First-principles data

## Nb6Pd7 intermetallic (space group #166)
r2SCAN+rVV10 results
energy of formation: -0.17 eV/atom

## C6F4I2 (space group #14), +2% biaxial strain in the (001) plane, other dimensions held
r2SCAN+D3(BJ) results
mean electron mass: 0.79 m_e

## Ni8Si (nickel silicide) (space group #139)
PBEsol+SOC results
net moment: 0.27 μB/atom

## Cl (space group #217)
DD-RSH-CAM results
calculated band gap: 7.56 eV

## FeSi-type RuSi (space group #198), +1.5% biaxial strain in the (111) plane, other dimensions held
rVV10 results
calculated band gap: 0.19 eV
lab value: unstrained RuSi (P213): band gap 0.31 eV (activated resistivity)

## ordered In0.5Al0.5P0.5Sb0.5 (space group #47), on the lattice of InGaPSb
mBEEF results
remark: doubtful
mean Fermi velocity: 9.040 10⁵ m/s

## HfZrSn2As2 (space group Ima2)
GGA-PBEsol results
density of states within about 0.4 eV of the Fermi level: 0.432 states/eV per atom
energy relative to the P4mm order: -0.702 meV/atom

## In2ZrCl6 (space group P-31m), at 1.5 GPa
TASK results
calculated band gap: 2.47 eV